Calculated properties

SevenNet-0 (machine-learned potential) predicts that CsPbBr3 (R-3c) has an atomic volume of 42.1 A^3/atom. In the lab, CsPbBr3 (Pnma) shows a volume of 39.66 Å³/atom (293 K, diffraction).
SevenNet-0 (machine-learned potential) predicts that monoclinic AgO3Te (P21/m) has an atomic volume of 14.4 A^3/atom.
MACE-MPA-0 (machine-learned potential) predicts that monoclinic O6PtY2Zn (C2/m) has an atomic volume of 12.4 A^3/atom.
PET-OMAD-S (machine-learned potential) predicts that Rb4CuAu3O8 (Cm) has an atomic volume of 21.0 A^3/atom.
r²SCAN gives cubic Cr2GeSiV12 (Fm-3) an atomic volume of 12.9 A^3/atom.
vdW-DF2 predicts that orthorhombic Br6C18 (Fdd2) (at 3 GPa) has an atomic volume of 17.6 A^3/atom. In experiments on Br6C18 (Fdd2) at ambient pressure, the volume is 19.28 Å³/atom (150 K, diffraction).
PET-OMat-S+D3(BJ) (machine-learned potential) predicts that rhombohedral S3Se3Sn2Ti (R3) has an atomic volume of 22.9 A^3/atom.
vdW-DF predicts that Nb5WMo4 (P4/mmm) has an atomic volume of 17.4 A^3/atom.